DFT results

cubic perovskite BaRuO3 (#221) by revTPSS => magnetic moment 0.43 μB per atom; vs measured: saturation moment per atom 0.16 μB (3C cubic perovskite)
Fe1 Ga2 S4, isolated sheet, strained +1.5% along both in-plane axes by PBE+rVV10L => magnetic moment 0.56 μB per atom